Formula & Space group & Case & Theory & Result & experiment \\
\hline
C6H4N2O & P21/c & at 2 GPa & r²SCAN+D3(BJ) & volume 9.2 Å³ per atom & C6H4N2O (P21/c) at ambient pressure: volume 10.66 Å³/atom (295 K, diffraction) \\
Au9 Mn1 Ta2 & P4/mmm, No. 123 & - & optB86b-vdW & magnetic moment 0.40 μB per atom & - \\
Se2 Sn1 Sr1 & Cm, No. 8 & - & MACE-MPA-0 (machine-learned potential) & volume 30.1 Å³ per atom & - \\
Ba1 Ge2 O6 Zn1 & R-3, No. 148 & - & rigid-ion Morse (force field) & lowest optical phonon at the zone centre (negative if imaginary) 58.89 cm⁻¹ & - \\